Calculated properties

K<sub>2</sub>Ni<sub>2</sub>O<sub>3</sub> [No. 14]; r²SCAN+U; maximum local magnetic moment: 1.60 μ_B; J<sub>s</sub>: 0.00 T; energy of the lowest non-ferromagnetic order relative to the ferromagnetic state: -38 meV per magnetic atom
Mg<sub>30</sub>FeVO<sub>32</sub> [No. 123]; r²SCAN+U (remark: the magnetic order is undecided); maximum local magnetic moment: 3.45 μ_B; J<sub>s</sub>: 0.14 T; energy of the lowest non-ferromagnetic order relative to the ferromagnetic state: 0.0 meV per magnetic atom
MgMnTi<sub>3</sub>O<sub>8</sub> [No. 31]; r²SCAN+U; maximum local magnetic moment: 3.98 μ_B; J<sub>s</sub>: 0.00 T; energy of the lowest non-ferromagnetic order relative to the ferromagnetic state: -3.3 meV per magnetic atom
CoNi [R-3m]; DFT (r2SCAN); maximum local magnetic moment: 1.96 μ_B; J<sub>s</sub>: 1.39 T; Fermi-level spin polarization magnitude: 73 %; energy of the lowest non-ferromagnetic order relative to the ferromagnetic state: 95 meV per magnetic atom [measured: Co0.5Ni0.5 (alloy, Fm-3m): saturation moment per atom 1.14 μB; CoNi (alloy, Fm-3m): ordered moment 1.8 μB (for Co, neutron diffuse scattering)]